According to PBEsol, LiGaC (F-43m) (remark: doubtful) has a volume of 10.0 Å³/atom.
At the LDA level, alpha-SnS shows a volume of 23.0 Å³/atom. As measured, it has a volume of 24.19 Å³/atom (diffraction).
According to GFN1-xTB (tight binding), zinc blende AlP (No. 216) has a volume of 21.5 Å³/atom.
According to PBE, MoMn (No. 65) has a volume of 13.8 Å³/atom.